First-principles data

When brucite MgH2O2 in P-3m1, trigonal is calculated with PBE+D3(BJ), the lowest optical phonon at the zone centre (negative if imaginary) is 284.3 cm⁻¹.
In experiments on WSe2 (P63/mmc), the volume is 20.15 Å³/atom (diffraction). When 2H-WSe2 is calculated with GFN1-xTB (tight binding), the volume is 18.9 Å³ per atom.
We ran r2SCAN on Ge1 Sn1 Te2 in C2/m, monoclinic (+0.75% biaxial strain in the (100) plane) and found that its lattice constant a is 22.50 Å, its lattice constant b is 4.402 Å, its lattice constant c is 7.713 Å, its density is 6.188 g/cm³, its mean distance to the nearest neighbour is 2.999 Å and its shortest distance from Sn to its first shell of neighbours is 3.028 Å.
When Al1 As2 Ga3 Sb2 in P1, triclinic (P1 order with 46% unlike pairs) is calculated with PET-OMat-S (machine-learned potential), the longitudinal speed of sound in a polycrystal is 4.424 km/s, the transverse speed of sound in a polycrystal is 2.571 km/s and the elastic Debye temperature is 283.4 K.
We ran PBE+SOC on Nb1 O6 Pb2 Zr1 in P4/mmm, tetragonal (at 5 GPa) and found that its density of states within about 0.2 eV of the Fermi level is 0.379 states/eV per atom.
We ran PBEsol on Sc2Ga2SbN5 in I-4m2 (remark: doubtful: the gap is so narrow that the bands may be inverted) and found that its mean electron mass is 0.23 electron masses.
We ran PBEsol on Cd2 Ge1 O6 Pb1 in R3, rhombohedral and found that its density is 8.271 g/cm³, its mean distance to the nearest neighbour is 2.002 Å, its lattice constant a is 5.493 Å, its lattice constant c is 13.85 Å and its mean distance from the Pb site to its 6 nearest neighbours is 2.191 Å.
We ran optB88-vdW on VNbCSi in R3m and found that its energy of formation is -0.39 eV per atom.